* Ru6ZrSi5 in Cmmm, #65: HSE06 computed bandgap energy 0.00 eV
* ordered MnTe0.375Se0.625 in Cm, #8, lattice parameters set to Zn8Te3Se5 values: PBEsol+DMFT largest long-lived d-shell local moment in the paramagnetic state 4.296 Bohr magnetons, instantaneous d-shell moment (maximum over sites) 4.357 Bohr magnetons
* Ba4Se3 in R-3m: PET-OMat-S (machine-learned potential) (remark: without LO-TO splitting) highest-frequency Γ mode without LO–TO splitting 135 cm-1
* PtCo3Fe3Mn in Pmm2, #25, +2.4% isotropic strain within the (010) plane: MACE-MPA-0 (machine-learned potential) E_strained − E_unstrained 13.54 meV atom⁻¹, mean in-plane stress σ∥ (positive = tensile) 6.918 GPa
* Al2Ga3N4P in R3m, #160: PBEsol computed bandgap energy 0.00 eV
* Sb4S2TeSeCl4 in Cm, #8: PET-OMat-S+D3(BJ) (machine-learned potential) (remark: doubtful: it relaxed to a cell whose proportions differ from the given one's by over 8%) bulk modulus 22 GPa
* BaLiTeF in P4/nmm, #129: r²SCAN harmonic average of the effective mass of holes over crystal directions 0.716 m₀
* Ba2RuCoO6 in Fm-3m: SevenNet-0 (machine-learned potential) minimum optical phonon frequency ω_min at the Γ point (imaginary modes negative) 43.09 cm-1
* ZrHfSi4C6 in Cm, #8, +1% isotropic strain within the (001) plane: HSE06 computed bandgap energy 1.20 eV
* MgCd2O3 in P3m1: GW (G0W0@HSE06) computed minimum direct band gap 1.363 eV
* AsInS2 in R3m, #160: PBEsol (remark: doubtful) electron effective mass m* 0.21 m₀
* andalusite (Al2SiO5), 4 GPa: PET-OMat-S (machine-learned potential) V/N 10.7 Å^3/atom; vs measured: Al2SiO5 (Pnnm) at ambient pressure: volume 10.69 Å³/atom (diffraction)